When orthorhombic BeSiN2 [Pna21] (nonmagnetic calculation) is calculated with r²SCAN, the E_f is -1.40 eV/atom. When monoclinic Al2Se3 [Cc] is calculated with r²SCAN, the E_f is -1.01 eV/atom. As measured, it has a formation enthalpy of -569 kJ/mol, or -1.18 eV/atom (298 K, thermochemical tables).